Simulation summary

- Ti6Co5Ir (Immm), +1% uniaxial strain along [010]: DFT-PBEsol net moment 0.40 μB per atom
- rhombohedral Ru2RhNi2Ga5 (R-3m, No. 166), under uniaxial strain of -1% in the [0001] direction: DFT (LDA) volume 12.5 Å³ per atom
- orthorhombic CuGaSiSe4 (Aem2, No. 39): DFT (r2SCAN) energy relative to the I-4 order 42.10 meV/atom
- CuAgPO3 (Pc): DFT-PBEsol mean electron mass 2.09 electron masses
- tetragonal LiAgCrO4 (I-4, No. 82), under uniaxial strain of +2.4% in the [001] direction: hybrid DFT (HSE06) calculated smallest direct gap 3.346 eV, median energy of the optical transitions 7.569 eV, energy relative to the unstrained cell 0.744 meV/atom, uniaxial stress, positive in tension 0.639 GPa
- orthorhombic PuRuB4 (Cmmm, No. 65), under uniaxial strain of +3% in the [010] direction: TM (remark: not the ground state) net moment 0.75 μB per atom
- monoclinic C18H8N4O2 (C2/m, No. 12), under 2 GPa: rVV10 volume 8.8 Å³ per atom [lab value: C18H8N4O2 (C2/m) at ambient pressure: volume = 10.04 Å³/atom (296 K, diffraction)]
- hexagonal Laves phase Mn2Co3Ge (P63/mmc), -1.5% biaxial strain in the (11-20) plane: hybrid DFT (HSE06) calculated band gap 0.00 eV
- C18H12 (C2/c), at 2 GPa: DFT (LDA) mean electron mass 1.04 electron masses
- Ti3AlN (Pm-3m), +1.2% uniaxial strain along [001]: BLYP uniaxial stress, positive in tension -0.323 GPa
- rhombohedral FeZnPb2O6 (R3, No. 146): PET-OMat-S (machine-learned potential) (remark: without LO-TO splitting) top optical phonon 471 cm⁻¹
- rhombohedral SnSHCl (R3m, No. 160): rVV10 volume 18.2 Å³ per atom
- K2ZrI4Br2 (I4/m): SevenNet-0 (machine-learned potential) energy of formation -1.47 eV per atom
- Ga4AlAs5 (I-4): DFT (LDA) volume 22.2 Å³ per atom
- orthorhombic Zr3Ge4 (Cmcm, No. 63), +1% (100) biaxial strain: DFT (r2SCAN) volume 19.0 Å³ per atom
- WC-type vanadium monocarbide: PBEsol+SOC density of states within about 0.2 eV of the Fermi level 0.783 states/eV per atom, largest spin moment on one atom 0.567 μB, largest orbital moment on one atom, in size 0.014 μB
- KNaTa2O6 (Amm2), +1.5% biaxial strain in the (001) plane: DFT-PBEsol volume 12.8 Å³ per atom
- rhombohedral LaNbP2 (R-3m, No. 166), at the lattice parameters of LaHfP2: DFT-PBEsol calculated band gap 0.00 eV
- monoclinic ZnSiPBi (Cc, No. 9): TASK hole mass (harmonic mean over directions) 0.178 m_e
- tetragonal WMnFeGa (P4222, No. 93): DFT (LDA) density of states within about 0.4 eV of the Fermi level 0.648 states/eV per atom
- inverse Heusler Fe2CoSi, +3% equibiaxial strain in (001), other strain components zero: DFT (LDA) density of states within about 0.2 eV of the Fermi level 0.486 states/eV per atom, mean Fermi velocity 3.586 10⁵ m/s, spin polarisation near the Fermi level 23.28 %, largest spin moment on one atom 2.555 μB, magnetocrystalline anisotropy (positive for an easy axis) -0.009 meV/atom, magnetocrystalline anisotropy per volume (positive for an easy axis) -0.138 MJ/m³
- cubic NbCr3C4 (Pm-3m, No. 221): DFT (r2SCAN) calculated band gap 0.00 eV
- monoclinic Fe2Pt3Ni2 (Cm, No. 8), -3% (010) biaxial strain: EAM (force field) energy relative to the unstrained cell 16.38 meV/atom, mean in-plane stress, positive in tension -6.953 GPa
- hexagonal Mo3GaC2 (P63/mmc, No. 194): HISS volume 12.0 Å³ per atom
- tetragonal WPt7 (I4/mmm, No. 139): DFT (r2SCAN) density 20.93 g/cm³, mean distance to the nearest neighbour 2.747 Å, lattice constant a 3.956 Å, lattice constant c 15.71 Å, mean distance from the Pt site to its 12 nearest neighbours 2.797 Å
- delafossite LaCuO2 (R-3m, No. 166), -1.5% (11-20) biaxial strain: vdW-DF volume 18.9 Å³ per atom [lab value: unstrained LaCuO2 (R-3m): volume = 18.10 Å³/atom (diffraction)]
- Mg4Sn4Te3SSe4 (P1): hybrid DFT (HSE06) calculated smallest direct gap 1.335 eV
- monoclinic YIrAgAl5 (C2/m, No. 12), under uniaxial strain of +1% in the [010] direction: r2SCAN+D3(BJ) volume 17.9 Å³ per atom
- FeNi3B4 (Pmm2): MACE-MPA-0 (machine-learned potential) energy of formation -0.25 eV per atom
- tetragonal La2CrCu3P4 (P-4m2, No. 115): optB88-vdW spin polarisation near the Fermi level 2.28 %, largest spin moment on one atom 3.445 μB
- CdZnSSe (R3m): PBE0 calculated smallest direct gap 2.451 eV [lab value: Cd0.5Zn0.5S0.5Se0.5 (wurtzite, P63mc): band gap = 2.45 eV (film, 300 K, optical transmission)]
- Gd4BiSbO4 (P4/mmm): hybrid DFT (HSE06) calculated band gap 0.00 eV